First-principles data

* amorphous SiO2 with 4.1 OH per nm², reaction C2H3O2* + H2 → AcOH + H* at a full inhibitor layer of acetic acid (bound by AcOH + OH* → C2H3O2* + H2O; 3.4 per nm²), 1.45 nm² cell: r2SCAN+rVV10 (remark: this method missed its lab check on layers' densities and losses; one patch of a glass that a learned potential made; the slab has a lower form) activation barrier relative to the adsorbed state 1.68 eV, transition-state level, with the zero of energy at the separated reactants 1.58 eV, reaction energy from the separated reactants to the adsorbed products 0.66 eV, overall energy change of reaction from isolated reactants to isolated products 1.15 eV, desorption energy of the gaseous by-product 0.49 eV
* CuAl (space group C2/m), Ni on Cu's site, the 2a Cu site, cell with β = 125°: PBEsol (remark: not checked against measurements) defect formation energy relative to the lowest-energy Ni site at the Cu-rich limit where a native defect becomes spontaneous 0.13 eV, defect formation energy relative to the lowest-energy Ni site at the Al-rich limit where a native defect becomes spontaneous 0.13 eV, formation energy above that of the most favorable Ni site, for chemical potentials at the middle of their allowed range 0.13 eV
* a-InGaZnO (In:Ga:Zn = 2:1:2), O atom (bonded to 1 In and 2 Ga; to 2 In and 2 Ga without the defect; 2.87 Å from the defect) at an O vacancy holding one H (charge +1; as H on metal; the missing O was bonded to 1 In, 1 Ga and 2 Zn; nearest metals Zn at 2.0 Å, Zn at 2.0 Å, Ga at 2.2 Å, In at 2.9 Å and Zn at 3.1 Å): LAK on r2SCAN geometries (remark: such values missed their lab check; a learned potential made the glass; includes a lasting rearrangement of the glass) ¹⁷O quadrupolar coupling constant C_Q 4.42 MHz
* gaseous VMe3, name: trimethylvanadium: ωB97X-D3(BJ) energy of zero-point vibrations 2.780 eV
* splitting of chemisorbed CH3C(CH3)NCCH2 into adsorbed CH3C(CH2)NCCH2 and a hydrogen adatom on Si-terminated CoSi2(111): r2SCAN+rVV10//rev-vdW-DF2 (remark: the same calculation in rev-vdW-DF2 missed its lab check) reaction barrier measured from the adsorbed reactant 0.79 eV
* layered hexagonal (held flat) AlN with Mg on 16.7% of the cation sites and Ta on 8.33% of the cation sites, clamped to the wurtzite phase's (0001) plane at +1% biaxial strain, one quasi-random Al36Mg8Ta4N48 cell: LDA (remark: not checked against measurements) energy relative to the wz film 211.1 meV per formula unit
* a-InGaZnO4, surface OH number density = 6.9 per nm², etch step *Ga + *OH + HF(g) + H2O(g) → *Ga-F + H2O(g) + H2O(g) (HF turning OH into H2O, with H2O as the proton's relay, with its F going to Ga), 1.16 nm² surface cell: r2SCAN+rVV10 (remark: one patch of a glass that a learned potential made; the surface is metastable, as it has a lower form) ΔZPE of co-adsorption of both reactants, pre-reaction 0.17 eV, change in zero-point energy from the separated reactants to the separated products 0.00 eV
* gaseous TiF(OH)2, name: fluorodihydroxotitanium: r2SCAN-D4//ωB97X-D3(BJ) (remark: not checked against measurements) vertical IP 7.99 eV, adiabatic ionization potential 7.69 eV, vertical electron affinity (VEA) 0.09 eV, adiabatic electron affinity (AEA) 0.35 eV, first VDE of the corresponding monoanion 0.86 eV
* reaction CH3C(N)NCHO* + O* → CH3C(N)NCO* + OH* on the Cu(111) surface: optB88-vdW//rev-vdW-DF2 (remark: the same calculation in rev-vdW-DF2 missed its lab check) barrier height from the separately adsorbed reactants 1.40 eV
* TiO2:Sr (rutile, 1 Sr_Ti + 1 V_O in 16 f.u.), most stable arrangement identified, unstressed, Cm (No. 8), ideal rutile frame with a ≤ b, mechanically clamped monodomain at 0 K: PBEsol (remark: the same calculation in r2SCAN+rVV10 missed its lab check; the rutile cell is partly reconstructed; the rutile cell can't hold a distortion that may lower it; the field probably drives it into or near another form; the cell is polar, so this may be a frozen ferroelectric's response; undoped rutile TiO2 comes out much too soft) differential permittivity along c averaged over fields from −1 to +1 MV/cm 230, field-induced polarization at 1 MV/cm along c (stiffer field polarity) 12.96 μC/cm², stored energy density at 1 MV/cm along c (stiffer field polarity) 6.01 J/cm³, induced polarization P_ind at E = 1 MV/cm (along c, softer polarity) 27.68 μC/cm², electrostatic energy density stored under a field of 1 MV/cm applied in the softer sense of the c axis 14.06 J/cm³
* ligand exchange [Zr(OH)4(H2O)2] + C2H5NO2 → [Zr(C2H4NO2)(OH)3(H2O)] + 2 H2O in water, ligand, in any protonation state: glycinate: r2SCAN-D4/SMD//B3LYP-D4 with no outer waters (remark: not checked against measurements, and ωB97M-V/SMD's mean absolute error on binding constants is 8.1 log units) common logarithm of the reaction equilibrium constant at 25 °C 5.8
* α-Al2O3, Ge dopant on an Al site complexed with a missing O atom, charge -2, spin 1/2, about C1 symmetry, nucleus: O with 3 Al at 1.77 to 1.85 Å, 2.41 Å from the atom with the most spin: HSE06 isotropic hyperfine parameter a for ¹⁷O -88.5 MHz, A_dip(¹⁷O) (A∥ = A_iso + 2A_dip) -13.3 MHz, eQV_zz/h at the ¹⁷O nucleus 2.54 MHz, η 0.85, net unpaired spin inside the atomic Voronoi polyhedron 0.095 electrons, l = 0 projected spin population in the atom's PAW sphere 0.010 electrons
* wurtzite Al0.75Sc0.25N with Zr on 6.25% of the cation sites and compensating vacancies on 2.08% of the cation sites, (0001) film at +1% biaxial strain, one quasi-random Al32Sc12Zr3N48 cell, single domain: r²SCAN (remark: not checked against measurements) elastic modulus C11 293 GPa, elastic modulus C12 141 GPa, elastic modulus C13 122 GPa, elastic modulus C33 203 GPa, elastic modulus C44 112 GPa
* zircon-type HfSiO4, missing Si atom, charge -2, spin 1, about C2 symmetry, nucleus: Si with 4 O at 1.62 to 1.63 Å, 3.4 Å from the atom with the most spin, mean of 2 alike: r2SCAN on HSE06 geometries (remark: this charge is never the stable one) net unpaired spin inside the atomic Voronoi polyhedron 0.000 electrons
* the reaction Ru(cyclo[CH2CHCHCHCHCH])* → Ru* + cyclo[CH2CHCHCHCHCH]* on Ru(0001) precovered with 9.8 O per nm², 1.02 nm² cell: harmonic transition-state theory on rev-vdW-DF2 (remark: this method missed its lab check on clean surfaces' barriers; the layer rearranges into a higher form than its reference, and a lower one may exist; an adsorbed state may be short-lived; the barrier may be too high, as the path starts above the reactants' lowest state; DFT didn't follow the whole path) 300 °C reverse rate constant per site at unit coverages, log10(k/s⁻¹) -3.8
* N adatom on the mixed Al/Sc-terminated Al3Sc(111) surface, 4.6 N/nm² adlayer (4 per cell), weakest-bound atom in its most stable position, in the presence of the other adatoms: rev-vdW-DF2 wavenumber ν̃ of the lowest of three localised nitrogen vibrations in a static lattice 238 1/cm, vibrational wavenumber of N in the frozen host (intermediate mode of three) 526 1/cm, frozen-host frequency of the hardest of the three vibrational modes of the nitrogen atom 690 1/cm
* N_S in free-standing monolayer 1T-HfS2: r2SCAN+rVV10 (remark: a shallow level, mostly set by the cell's size; depends on the cell's size; such values missed their lab check) acceptor ionization energy (0/-) 0.20 eV, (0/-) thermodynamic transition level below the conduction band edge 1.42 eV, absolute (0/-1) transition level (vacuum level = 0) -6.50 eV
* Heusler AlTaNi2: PBEsol (remark: the lattice has imaginary phonons at 295 K in one or more functionals) a-axis length 5.9203 angstrom; vs expt.: a = 5.96 Å
* single Ru adatom on Ta(110) with Pt in a quarter of its top layer: r2SCAN+rVV10 (remark: the added element's arrangement is assumed) nearest Ta neighbor distance in the transition-state geometry of the most favorable hop 2.29 angstrom, height above the topmost atom of the clean surface at the saddle point of the lowest-barrier hop 1.66 angstrom, Bader charge at the saddle point for the most favorable hop -0.61 e, absolute value of the Hirshfeld-projected spin moment on the adatom, easiest-hop TS 0.00 μB
* the reaction HF* → F* + H* on Si-terminated MnP-type RhSi(011) (axes b < a < c): rev-vdW-DF2 stretched F-H bond length in the TS geometry (bond breaking) 1.08 angstrom, rigid-slab imaginary frequency at the first-order saddle point, given as a positive number 362 1/cm, q_Bader(ads) at the TS -0.25 e, ZPE difference between transition state and initial state -0.08 eV
* intermediate in the aqueous oxidation of the Si-Si bond of Si(SiH3)2(OH)-SiH3 (a cluster model of silicon) by H2O2, 3 further explicit waters, etchant at 1 mol/L, multistep oxidation; at this point: adduct: B3LYP-D4/C-PCM Si(central)–Si(leaving) bond length 2.472 angstrom
* hydrogen at the coherent Ir(111)//Ru(0001) interphase boundary, most stable site, one solute atom per 0.77 nm², matched at 1:1 surface cells, rotated by 0°, Ru strained by 0.5% and 0.5%: r²SCAN (remark: an idealized interface, with no sites tried inside the Ru) d_min(H-Ru) at the H solute 1.90 angstrom, d_min(H-Ir) at the H solute 2.01 angstrom, q_Bader of the H solute -0.13 e, atomic volume of the H solute (Voronoi) 7.5 Å3
* aqueous-phase attack of the HF2⁻ ion that cleaves the Si–N bond of Si(NHSiH3)2F-NHSiH3 (a cluster representing silicon nitride), 3 additional explicit water molecules, 1 M etchant, associative mechanism: PBE0-D3(BJ)/SMD//B3LYP-D4 (remark: this method missed its lab check) product-complex free energy at 25 °C, referenced to the free reactants -30.6 kJ mol⁻¹
* gaseous CN, name: cyano radical: B2GP-PLYP-D3(BJ)//ωB97X-D3(BJ) adiabatic ionization potential 14.01 eV, adiabatic electron affinity (AEA) 4.00 eV